When Ba2 H3 I1 (P-3m1) is calculated with DFT (r2SCAN) (remark: without LO-TO splitting), the highest zone-center phonon is 867 cm⁻¹. When Al5 Au1 Te8 (P-42m) is calculated with r2SCAN+rVV10 (remark: without LO-TO splitting), the highest zone-center phonon is 363 cm⁻¹. We ran DFT (r2SCAN) on Be3 O12 S1 Si3 Zn4 (P-43n) (remark: without LO-TO splitting) and found that its highest zone-center phonon is 1014 cm⁻¹. When Ba1 Mn1 O6 Rh1 (P312) is calculated with DFT (r2SCAN) (remark: without LO-TO splitting), the highest zone-center phonon is 672 cm⁻¹. When BaCuScS3 (Cmcm) is calculated with DFT (r2SCAN) (remark: without LO-TO splitting), the highest zone-center phonon is 316 cm⁻¹. We ran DFT (r2SCAN) on B3 Bi1 Cd4 O10 (Cm) (remark: has imaginary modes; without LO-TO splitting) and found that its highest zone-center phonon is 1341 cm⁻¹. We ran r2SCAN+U on La1 Na1 Ni1 O6 W1 (P21/m) (remark: has imaginary modes; without LO-TO splitting) and found that its highest zone-center phonon is 877 cm⁻¹. We ran r2SCAN+rVV10 on Hg1 Mg1 S1 Se1 (R3m) (remark: without LO-TO splitting) and found that its highest zone-center phonon is 318 cm⁻¹. When F6 Mg1 Ru1 (R-3) is calculated with DFT (r2SCAN) (remark: without LO-TO splitting), the highest zone-center phonon is 645 cm⁻¹. We ran DFT (r2SCAN) on KNd(SO4)2 (P-1) (remark: without LO-TO splitting) and found that its highest zone-center phonon is 1230 cm⁻¹. We ran DFT (r2SCAN) on Ge1 O3 Sn1 (C2/c) (remark: without LO-TO splitting) and found that its highest zone-center phonon is 941 cm⁻¹. When Ca2 In2 S5 (P-3m1) is calculated with r2SCAN+rVV10 (remark: without LO-TO splitting), the highest zone-center phonon is 421 cm⁻¹. When layered LiCrO2 (R-3m) is calculated with r2SCAN+U (remark: without LO-TO splitting), the highest zone-center phonon is 597 cm⁻¹. Measurements on it find a highest zone-centre phonon of 589 cm⁻¹ (powder, Raman scattering at ambient conditions). When Nb2 Ni1 O6 (Pbcn) is calculated with PBEsol+U (remark: without LO-TO splitting), the highest zone-center phonon is 868 cm⁻¹. In the lab, it shows a highest zone-centre phonon of 882 cm⁻¹ (columbite, orthorhombic, powder, 300 K, micro-Raman). When B4 MgS is calculated with DFT (r2SCAN) (remark: without LO-TO splitting), the highest zone-center phonon is 340 cm⁻¹. As measured, MgS (Fm-3m) has a highest zone-centre phonon of 240 cm⁻¹ (infrared spectroscopy). We ran r2SCAN+rVV10 on Ag2 K1 Se4 Ta1 (Ama2) (remark: without LO-TO splitting) and found that its highest zone-center phonon is 279 cm⁻¹. We ran r2SCAN+rVV10 on Ba2 Ge1 Se2 Te2 (P21/m) (remark: without LO-TO splitting) and found that its highest zone-center phonon is 272 cm⁻¹. We ran DFT (r2SCAN) on Rb2WO2F4 (C2/m) (remark: has imaginary modes; without LO-TO splitting) and found that its highest zone-center phonon is 872 cm⁻¹. We ran DFT (r2SCAN) on Ag1 Cu4 Gd1 (F-43m) (remark: without LO-TO splitting) and found that its highest zone-center phonon is 268 cm⁻¹. We ran r2SCAN+rVV10 on Ba1 Sb2 (P21/m) (remark: without LO-TO splitting) and found that its highest zone-center phonon is 166 cm⁻¹. When thiospinel FeSc2S4 is calculated with r2SCAN+U (remark: without LO-TO splitting), the highest zone-center phonon is 368 cm⁻¹. When Ag5(BF4)2F4 (P-1) is calculated with DFT (r2SCAN) (remark: without LO-TO splitting), the highest zone-center phonon is 1062 cm⁻¹. When F6 Li2 Nb1 (P-31m) is calculated with DFT (r2SCAN) (remark: without LO-TO splitting), the highest zone-center phonon is 595 cm⁻¹. When As2 Fr1 O8 Ta1 (C2/m) is calculated with DFT (r2SCAN) (remark: has imaginary modes; without LO-TO splitting), the highest zone-center phonon is 1014 cm⁻¹. When As1 Sb1 Sn1 Sr2 (P21/m) is calculated with r2SCAN+rVV10 (remark: without LO-TO splitting), the highest zone-center phonon is 196 cm⁻¹. When Cl5 Cs3 Mn1 (I4/mcm) is calculated with r2SCAN+U+rVV10 (remark: without LO-TO splitting), the highest zone-center phonon is 306 cm⁻¹. We ran r2SCAN+U on Gd1 O3 Ti1 (Pnma) (remark: without LO-TO splitting) and found that its highest zone-center phonon is 640 cm⁻¹. When NH4VO(PO4)·H2O (P21) is calculated with r2SCAN+U+rVV10 (remark: without LO-TO splitting), the highest zone-center phonon is 3537 cm⁻¹. We ran DFT (r2SCAN) on Ir4 O19 Sr7 (P-1) (remark: without LO-TO splitting) and found that its highest zone-center phonon is 761 cm⁻¹. We ran r2SCAN+U on Ca1 O5 Si1 V1 (C2/c) (remark: has imaginary modes; without LO-TO splitting) and found that its highest zone-center phonon is 982 cm⁻¹. We ran DFT (r2SCAN) on Be1 Cs1 O4 P1 (Pnma) (remark: has imaginary modes; without LO-TO splitting) and found that its highest zone-center phonon is 1206 cm⁻¹. We ran r2SCAN+U on Mg2 O8 V3 (P63mc) (remark: has imaginary modes; without LO-TO splitting) and found that its highest zone-center phonon is 748 cm⁻¹.